Calculated properties

PBE predicts that LaTaP2Cl2 (#166) has a formation enthalpy of -0.7 eV atom⁻¹. PBEsol predicts that PbGe5C2 (#156) has a volume of 18 A^3/atom. PW91 predicts that HfWN2 (P-6m2) (remark: doubtful: it includes the strain energy of another functional's geometry) has a formation enthalpy of -0.8 eV atom⁻¹. PBE gives InGaP2 (#8) a m_e* of 0.07 mₑ. In experiments on InGaP2 (alloy, F-43m), the electron mass is 0.092 m_e (film, optically detected cyclotron resonance). PBEsol+D3(BJ) gives AlB2N3 (#194) (at 3 GPa) a hole effective mass (harmonic mean over directions) of 2.353 mₑ. SevenNet-0 (machine-learned potential) gives MgPtO2 (#166) a formation enthalpy of -1.4 eV atom⁻¹. PBE predicts that Bi2RuFeO6 (R3) (+3% biaxial strain in the (0001) plane) has a DOS at the Fermi level of 0.548 states/eV per atom, a spin polarisation of the electronic states near the Fermi level of 45.85 % and a maximum spin magnetic moment on a single atom of 3.456 μB. PBEsol predicts that Al2ScInN4 (P2/m) has a formation enthalpy of -1.1 eV atom⁻¹.